compound & space group & case & method & remark & result & experiment \\
\hline
hafnium(III) nitride (HfN) & P6$_{3}$/mmc, hexagonal & starting from the P63/mmc structure & DFT-PBEsol & - & volume per atom 11.3 Å^3/atom & HfN (Fm-3m): volume 11.53 Å³/atom (diffraction) \\
Hf1 O8 Si1 Zr2 & Amm2, orthorhombic & - & PW91 & doubtful & hole effective mass (harmonic mean over directions) 2.622 m0 & - \\
C3 Hf1 N3 Ti5 & Cm, monoclinic & +3.6% biaxial strain parallel to (100) & AM05 & - & average DOS within approximately ±0.4 eV of the Fermi level 0.327 states/eV per atom & - \\
InGaN$_{2}$ (indium gallium nitride) & Pmc2$_{1}$, orthorhombic & - & DFT-PBEsol & - & lattice constant a 3.339 Å; b 5.844 Å; c-axis lattice parameter 5.450 Å; theoretical density 6.638 g/cm3; mean nearest-neighbour distance 1.998 Å & - \\
cubic perovskite BaRuO3 & Pm-3m & at 4 GPa & HSEsol & - & calculated bandgap energy 0.00 eV & - \\
Lu1 Mg8 Rb2 Sb8 Y1 & C2/m, monoclinic & +2% biaxial (001) strain at constant perpendicular cell length & revPBE & - & hole effective mass (harmonic mean over directions) 0.204 m0 & - \\
Mo2S3Se & R3m & - & PBE+D3(BJ) & - & hole effective mass (harmonic mean over directions) 0.740 m0 & - \\
zincblende indium monophosphide & - & [110], [001] shear strain component = +2.4% & Vashishta (force field) & - & lowest zone-center optical phonon frequency (negative if imaginary) 317.6 cm-1 & - \\